Computed values

We ran vdW-DF3-opt2 on zinc-blende magnesium telluride and found that its V/N is 33.9 A^3/atom. In the lab, MgTe (P63mc) shows a volume of 32.42 Å³/atom (diffraction).

When Ti₃Pd (P4/mmm) (spin polarisation off) is calculated with DFT (r2SCAN), the V/N is 16.0 A^3/atom.

We ran r²SCAN+rVV10 on copper germanium telluride (Imm2) and found that its V/N is 26.4 A^3/atom.

We ran hybrid DFT (HSE06) on ZrGa₈C₇ (R3̄m) and found that its V/N is 12.3 A^3/atom.

We ran DFT (r2SCAN) on Ba₂PO₃N (Pnma) and found that its V/N is 16.0 A^3/atom.

When InAsTe₃ (C2/m) is calculated with DFT (r2SCAN), the V/N is 33.6 A^3/atom.

When Ca₃Se₂S (Immm) is calculated with DFT (r2SCAN), the V/N is 25.1 A^3/atom.

When silver tetracyanoborate (P4̄3m) is calculated with hybrid DFT (HSE06), the V/N is 19.4 A^3/atom.

We ran DFT (r2SCAN) on GdRh (Pm-3m) and found that its V/N is 20.5 A^3/atom. Measurements on it find a volume of 20.27 Å³/atom (diffraction).

We ran r²SCAN+rVV10 on CaSmAlO₄ (I4mm) and found that its V/N is 11.4 A^3/atom.

When Ti₃Mo₂Si₃ (Amm2) is calculated with DFT (r2SCAN), the V/N is 14.8 A^3/atom.

We ran DFT (r2SCAN) on rhombohedral B₁₃C₂ and found that its V/N is 7.4 A^3/atom.

We ran DFT (r2SCAN) on thallium magnesium fluoride (Pm3̄m) and found that its V/N is 13.6 A^3/atom.

We ran DFT (r2SCAN) on hexagonal niobium disilicide and found that its V/N is 14.6 A^3/atom. Measurements on it find a volume of 14.60 Å³/atom (diffraction).

We ran DFT (r2SCAN) on Ca₅Bi₃O (P6₃/mcm) and found that its V/N is 26.9 A^3/atom.

When Cu₄CdZnSn₂S₈ (P4̄2m) is calculated with DFT (r2SCAN), the V/N is 20.5 A^3/atom.